First-principles data

## HfZr2TiO8 (P-42m), biaxially strained by -1.5% in the (001) plane
PET-OMat-S+D3(BJ) (machine-learned potential) results
strain-induced change in total energy: 6.294 meV per atom
mean in-plane normal stress in the tension-positive convention: -6.262 GPa

## TiPdSi2 (Pmn21), uniaxially strained by -1% along [001]
DFT (PBE) results
density of electronic states g(E) within roughly 0.2 eV on either side of the Fermi level: 0.422 states/eV per atom

## WMoN2 (P-3m1)
WC results
density of electronic states g(E) within roughly 0.2 eV on either side of the Fermi level: 0.431 states/eV per atom
mean Fermi velocity ⟨vF⟩: 7.453 10⁵ m/s

## anatase-type SnO2
DFT (PBEsol) results
lowest zone-center optical phonon frequency (negative if imaginary): 145.9 cm^-1
mean high-frequency relative permittivity: 4.183
long-wavelength index of refraction (isotropic average): 2.045
measured: SnO2 (P42/mnm): electronic permittivity 4.05 (average over crystal directions); SnO2 (rutile, P42/mnm): refractive index 2.006